CeCu4Cd (space group F-43m); r²SCAN; atomic volume: 15.9 A^3/atom
Sc4Ta2C4O (space group P-3m1); r²SCAN; atomic volume: 12.8 A^3/atom
MnHf(BO3)2 (space group R-3); r2SCAN+U; atomic volume: 10.3 A^3/atom
ZnBe4S5 (space group P2_1); r²SCAN; atomic volume: 15.4 A^3/atom
Sr8Ca7PdO16 (space group Cmcm); r²SCAN; atomic volume: 15.5 A^3/atom
BaSrC4 (space group C2); r²SCAN; atomic volume: 21.2 A^3/atom
B2 HfCo (space group Pm-3m); OFR2; atomic volume: 15.8 A^3/atom; vs observed: volume = 15.84 Å³/atom (diffraction)
BiPO4 (space group P2_1/m); r2SCAN+D4; atomic volume: 13.3 A^3/atom; vs observed: volume = 13.44 Å³/atom (diffraction)
Pd7Sc2Nb12Mo8Se8S32 (space group R3m); r²SCAN; atomic volume: 18.7 A^3/atom
Li12Mg3Hf2Zr7N18 (space group C2/m); r²SCAN; atomic volume: 10.4 A^3/atom
Li15Au17 (space group Fm-3m); r²SCAN; atomic volume: 15.1 A^3/atom
Bi2Ga4O9 (space group Pbam); r²SCAN; atomic volume: 13.0 A^3/atom; vs observed: volume = 11.97 Å³/atom (293 K, diffraction)
GaZrNbO6 (space group P321); r²SCAN; atomic volume: 11.2 A^3/atom
InGaF4 (space group Pnma); r2SCANh; atomic volume: 14.4 A^3/atom
NaTaSe2 (space group P63/mmc); r²SCAN; atomic volume: 20.2 A^3/atom
Na6Zn3Si3Se8S4 (space group I-42m); r2SCAN+rVV10; atomic volume: 21.3 A^3/atom
double perovskite Ca2MgTeO6; HSE; atomic volume: 11.7 A^3/atom
MgSnN2 (space group P4_12_12); r²SCAN; atomic volume: 14.5 A^3/atom
Ce4PdO9 (space group Fmmm); r²SCAN; atomic volume: 13.3 A^3/atom
LiCa2I2Cl2F (space group P-1); r2SCAN+rVV10; atomic volume: 31.4 A^3/atom
Rb3Cr7O12 (space group C2/m); r²SCAN; atomic volume: 12.0 A^3/atom
Mg4V4SiP15O48 (space group P1); r2SCAN+U; atomic volume: 12.0 A^3/atom
YCuMg2S4 (space group Cmcm); r²SCAN; atomic volume: 18.3 A^3/atom
K4ZnPdS4 (space group Pccm); r²SCAN; atomic volume: 25.7 A^3/atom
Ta2Si3N6 (space group R-3m); r²SCAN; atomic volume: 10.2 A^3/atom
PtTe8 (space group R-3); r2SCAN+rVV10; atomic volume: 28.9 A^3/atom
SrPt3O6 (space group Immm); r²SCAN; atomic volume: 11.8 A^3/atom
In2SnN2 (space group P6_3/mmc); r²SCAN; atomic volume: 17.5 A^3/atom
Pt5Hg4Bi4 (space group R-3m); r²SCAN; atomic volume: 23.3 A^3/atom
VCoPt2 (space group I4/mmm); r²SCAN; atomic volume: 13.7 A^3/atom
HfTa2O3(PO4)2F2 (space group Pc); r2SCAN+rVV10; atomic volume: 14.7 A^3/atom
ZrZnAlGe (space group Pmmm); r²SCAN; atomic volume: 16.9 A^3/atom